DFT results

In the lab, TlSe (tetragonal, I4/mcm) shows a density of 8.2 g/cm³. DFT-r2SCAN predicts that TlSe [Fm-3m] has a density of 8.652 g/cm³, a mean distance to the nearest neighbour of 3.007 Å, a lattice constant a of 6.014 Å and a shortest distance from Tl to another atom of 3.007 Å. DFT-PBE gives NaSnFBr2 [P4/mmm] a density of 3.327 g/cm³, a mean distance to the nearest neighbour of 2.842 Å, a lattice constant a of 5.936 Å, a lattice constant c of 4.540 Å and a mean distance from the F site to its 2 nearest neighbours of 2.270 Å. DFT-PBEsol predicts that MoRe$_3$ [No. 194] has a density of 18.37 g/cm³, a mean distance to the nearest neighbour of 2.749 Å, a lattice constant a of 5.518 Å, a lattice constant c of 4.489 Å and a shortest distance from Mo to another atom of 2.756 Å. DFT-PBEsol predicts that Pd2RuCoGe2 [P-6m2] has a density of 10.59 g/cm³, a mean distance to the nearest neighbour of 2.485 Å, a lattice constant a of 4.170 Å, a lattice constant c of 5.395 Å and a mean distance from the Co site to its 11 nearest neighbours of 2.645 Å. DFT-PBE predicts that ordered AlP$_{0.25}$As$_{0.75}$ [No. 7] has a density of 3.299 g/cm³, a mean distance to the nearest neighbour of 2.435 Å, a lattice constant a of 6.951 Å, a lattice constant b of 8.036 Å, a lattice constant c of 6.950 Å and a β of the conventional cell of 109.4 °. DFT-PBEsol gives NbMoN$_2$ [No. 187] a density of 8.838 g/cm³, a mean distance to the nearest neighbour of 2.183 Å, a lattice constant a of 2.867 Å, a lattice constant c of 11.45 Å and a mean distance from the Nb site to its 6 nearest neighbours of 2.208 Å. rVV10 gives ordered Ge$_{0.5}$Sn$_{0.5}$C [No. 187] a density of 4.897 g/cm³, a mean distance to the nearest neighbour of 2.000 Å, a lattice constant a of 3.465 Å, a lattice constant c of 7.024 Å and a mean distance from the Sn site to its 3 nearest neighbours of 2.000 Å. DFT-PBE predicts that CuInO$_2$ [No. 160] has a density of 6.104 g/cm³, a mean distance to the nearest neighbour of 2.080 Å, a lattice constant a of 3.481 Å, a lattice constant c of 16.36 Å and a mean distance from the In site to its 4 nearest neighbours of 2.137 Å. rev-vdW-DF2 predicts that RuTaTe4 [P2/m] has a density of 8.371 g/cm³, a mean distance to the nearest neighbour of 2.708 Å, a lattice constant a of 6.130 Å, a lattice constant b of 3.730 Å, a lattice constant c of 6.877 Å and a β of the conventional cell of 91.45 °. DFT-PBEsol gives La$_2$TiScO$_6$ [No. 123] a density of 6.209 g/cm³, a mean distance to the nearest neighbour of 2.129 Å, a lattice constant a of 3.971 Å, a lattice constant c of 7.914 Å and a mean distance from the Sc site to its 6 nearest neighbours of 2.002 Å. DFT-PBE gives In$_6$P$_2$NAs$_3$ [No. 157] a density of 5.302 g/cm³, a mean distance to the nearest neighbour of 2.445 Å, a lattice constant a of 7.225 Å, a lattice constant c of 6.856 Å and a mean distance from the In site to its first shell of neighbours of 2.483 Å. DFT-PBE gives Sr$_2$ZrPbO$_6$ [No. 12] a density of 6.464 g/cm³, a mean distance to the nearest neighbour of 2.189 Å, a lattice constant a of 10.21 Å, a lattice constant b of 5.923 Å, a lattice constant c of 5.934 Å and a β of the conventional cell of 125.4 °. As measured, CaTiO3 (Pm-3m) has a = 3.897 Å (cubic perovskite, high-temperature phase, above 1634 K). As measured, CaTiO3 (Pnma) has a density of 4 g/cm³. DFT-PBEsol gives cubic CaTiO$_3$ [No. 221] a density of 3.978 g/cm³, a mean distance to the nearest neighbour of 2.081 Å, a lattice constant a of 3.843 Å and a mean distance from the Ca site to its 12 nearest neighbours of 2.717 Å. Measurements on unstrained BaS (cubic, Fm-3m) find a density of 4.3 g/cm³ (293 K). DFT-PBEsol predicts that rocksalt BaS (+1% uniaxial strain along [001]) has a density of 4.378 g/cm³, a mean distance to the nearest neighbour of 3.167 Å, a shortest distance from S to its first shell of neighbours of 3.167 Å, a longest distance from S to its first shell of neighbours of 3.203 Å and a mean transverse strain of -0.142 %. Experimentally, Co2As (phase not stated) has a density of 8.28 g/cm³. DFT-PBEsol predicts that Co2As [P4/nmm] has a density of 9.011 g/cm³, a mean distance to the nearest neighbour of 2.270 Å, a lattice constant a of 3.508 Å, a lattice constant c of 5.773 Å and a mean distance from the Co site to its first shell of neighbours of 2.521 Å. DFT-PBE gives MgCdSSe [R3m] a density of 4.931 g/cm³, a mean distance to the nearest neighbour of 2.713 Å, a lattice constant a of 3.892 Å, a lattice constant c of 19.08 Å and a mean distance from the Cd site to its 6 nearest neighbours of 2.800 Å. DFT-PBEsol gives Hf$_2$ZrTaO$_8$ [No. 38] a density of 9.676 g/cm³, a mean distance to the nearest neighbour of 2.055 Å, a lattice constant a of 3.565 Å, a lattice constant b of 7.136 Å, a lattice constant c of 10.21 Å and a mean distance from the Ta site to its 4 nearest neighbours of 2.026 Å. When Sn (phase not stated) is measured, the density is 7.3 g/cm³ (293 K, higher of two allotrope values). DFT (LDA) gives Sn [No. 206] a density of 6.522 g/cm³, a mean distance to the nearest neighbour of 2.814 Å, a lattice constant a of 7.849 Å and a mean distance from the Sn site to its 4 nearest neighbours of 2.815 Å. Measurements on Co (P4132) find a = 6.097 Å (ε (β-Mn type)). Measurements on Co (α, hexagonal, P63/mmc) find a density of 8.9 g/cm³. DFT-PBEsol gives ε-Co [No. 213] a density of 9.265 g/cm³, a mean distance to the nearest neighbour of 2.338 Å, a lattice constant a of 5.956 Å and a mean distance from the Co site to its 12 nearest neighbours of 2.462 Å. DFT-r2SCAN gives Zr$_3$SiO$_8$ [No. 215] (+2.4% uniaxial strain along [110]) a density of 5.553 g/cm³, a mean distance to the nearest neighbour of 1.902 Å, a shortest distance from Zr to its first shell of neighbours of 2.060 Å, a longest distance from Zr to its first shell of neighbours of 2.093 Å and a mean transverse strain of -0.753 %. PBE+D3(BJ) predicts that TaW$_2$MoS$_8$ [No. 187] has a density of 7.049 g/cm³, a mean distance to the nearest neighbour of 2.420 Å, a lattice constant a of 3.190 Å, a lattice constant c of 24.09 Å and a mean distance from the Ta site to its 6 nearest neighbours of 2.444 Å. As measured, NiSe (R3m) has a density of 7.114 g/cm³ (γ, millerite type, powder, X-ray) and a = 10.005, c = 3.351 Å (millerite type, below room temperature, hexagonal cell, X-ray diffraction). rev-vdW-DF2 predicts that NiSe [R3m] has a density of 7.202 g/cm³, a mean distance to the nearest neighbour of 2.372 Å, a lattice constant a of 9.954 Å, a lattice constant c of 3.329 Å and a shortest distance from Ni to another atom of 2.372 Å. DFT-PBE gives CsInCl$_2$ [No. 63] a density of 3.489 g/cm³, a mean distance to the nearest neighbour of 3.171 Å, a lattice constant a of 4.423 Å, a lattice constant b of 22.10 Å, a lattice constant c of 6.205 Å and a mean distance from the In site to its 5 nearest neighbours of 3.141 Å. Experiment gives LaPt (Cmcm) a = 3.974, b = 11.037, c = 4.558 Å (on the paper's own axes). DFT-PBEsol gives LaPt [No. 63] a density of 11.40 g/cm³, a mean distance to the nearest neighbour of 3.005 Å, a lattice constant a of 3.942 Å, a lattice constant b of 10.98 Å, a lattice constant c of 4.493 Å and a mean distance from the Pt site to its 9 nearest neighbours of 3.052 Å.